CaAg (Cmcm) was studied in r2SCAN+rVV10, where its enthalpy of formation equals -0.28 eV per atom. Experiment gives it a formation enthalpy of -56 kJ/mol (alpha-TlI type, solution calorimetry).
Within r2SCAN, Sc2SnS5 (C2/m) is found to have an enthalpy of formation of -1.51 eV per atom.
IrOsRe8 (Amm2) was studied in r2SCAN, where its enthalpy of formation equals -0.10 eV per atom.
Within HSE06, In2Si2O5 (Pbcn) is found to have an enthalpy of formation of -2.20 eV per atom.
Within r2SCAN, CoMoTc6 (P-6m2) is found to have an enthalpy of formation of 0.10 eV per atom.
Ag2Au2Se4Si (I222) was studied in r2SCAN+rVV10, where its enthalpy of formation equals -0.21 eV per atom.
Within r2SCAN+rVV10, MgTe (magnesium telluride) (R-3m) is found to have an enthalpy of formation of -1.00 eV per atom. In experiments on MgTe (phase not stated), the formation enthalpy is -50 kcal/mol, or -1.08 eV/atom (298 K).
Within r2SCAN, BaNd2O5Pd (P4/mbm) is found to have an enthalpy of formation of -2.86 eV per atom.
Within r2SCAN+D4, AlPt5Te2 (I4/mmm) is found to have an enthalpy of formation of -0.54 eV per atom.
Within r2SCAN, GeLi6Mg2S6 (R-3) is found to have an enthalpy of formation of -1.34 eV per atom.
Within r2SCAN, Ir2Si (Fm-3m) is found to have an enthalpy of formation of -0.53 eV per atom.
LaSe2Tl (R-3m) was studied in r2SCANh, where its enthalpy of formation equals -1.72 eV per atom.
Within r2SCAN, O6Sr2TaTi (I4/m) is found to have an enthalpy of formation of -3.34 eV per atom.
Within r2SCAN, Cu2Pb4Se5 (P-3m1) is found to have an enthalpy of formation of -0.49 eV per atom.
Within r2SCAN, GaN3Ra3 (P63/m) is found to have an enthalpy of formation of -0.52 eV per atom.
BFe6Si2 (P-62m) was studied in r2SCAN, where its enthalpy of formation equals -0.27 eV per atom.
Within PBEsol, Os8Al4Ge3Si6 (Cc) is found to have an enthalpy of formation of -0.42 eV per atom.
Within r2SCAN+D4, NbP8Si4Ta (Pm) is found to have an enthalpy of formation of -0.39 eV per atom.
Within BEEF-vdW, Ba2Bi6O8Se3 (P-4m2) is found to have an enthalpy of formation of -1.34 eV per atom.
Within r2SCAN, As6Ba3Fe4Li2 (Fmmm) is found to have an enthalpy of formation of -0.83 eV per atom.
Al4Cu3Ga4Pt (P-43m) was studied in r2SCAN, where its enthalpy of formation equals -0.33 eV per atom.
BaGaMgNaS4 (I-4) was studied in r2SCAN, where its enthalpy of formation equals -1.60 eV per atom.
Within r2SCAN+rVV10, LiY6Al3Se14 (P3) is found to have an enthalpy of formation of -1.77 eV per atom.
BBeGaO4 (I-4) was studied in r2SCAN, where its enthalpy of formation equals -2.38 eV per atom.